Calculated properties

crystal; symmetry; system; theory; remark; result; observed
tetragonal BaSrMo2O6; P4/mmm, tetragonal; (001) biaxial strain, ε = -2.4%; SCAN; -; average DOS within approximately ±0.2 eV of the Fermi level 0.336 states/eV per atom; -
rhombohedral YScGa2N4; R-3m, rhombohedral; lattice fixed to that of YScIn2N4; r2SCAN; -; theoretical lowest direct band-gap energy E_dir 1.742 eV; -
orthorhombic Ta4Nb4SiCN4; C222, orthorhombic; -; MACE-MPA-0 (machine-learned potential); -; formation energy -0.62 eV per atom; -
In4P2AsSb; P-4m2; -; PBEsol; without LO-TO splitting; highest optical phonon frequency at Γ 302 cm-1; -
rhombohedral Cu3Fe3MoO8; R-3m, rhombohedral; -; r2SCAN; -; magnetic moment 0.95 μB/atom; -
orthorhombic Ge2N2O; Cmc2_1, orthorhombic; (001) biaxial strain, ε = +0.8%; PBEsol; -; "length of lattice vector a 9.414 Å; b 5.830 Å; lattice parameter c 5.118 Å; crystal density 4.475 g/cc; longest Ge bond length in the first coordination shell 1.840 Å; lattice strain Δd/d0 of the (001) planes -0.168 %"; Ge2N2O (Cmc21): a = 9.312, b = 5.755, c = 5.105 Å (time-of-flight neutron diffraction, on the paper's own axes)
cubic Ca2OsH6; Fm-3m, cubic; -; PBE; -; atomic volume 10.6 A^3/atom; -
rhombohedral Fe3GaO6; R3, rhombohedral; -; PBE; -; "length of lattice vector a 5.047 Å; lattice parameter c 13.82 Å; crystal density 5.444 g/cc; average nearest-neighbor distance 1.938 Å; smallest first-neighbour distance of iron 1.926 Å; longest Fe bond length in the first coordination shell 2.167 Å"; -
ZrSnS4; P-4m2; -; PBEsol; doubtful; average DOS within approximately ±0.2 eV of the Fermi level 0.112 states/eV per atom; -
monoclinic WMo2ReS8; Cm, monoclinic; -; r²SCAN+D3(BJ); -; atomic volume 17.9 A^3/atom; -
Ti3LaB; Pm-3m; on the lattice of Sc3LaB; PBE; -; average DOS within approximately ±0.2 eV of the Fermi level 2.035 states/eV per atom; -
orthorhombic GeSi2O6; C222, orthorhombic; -; r2SCAN; doubtful; directionally averaged hole effective mass (harmonic mean) 3.016 mₑ; -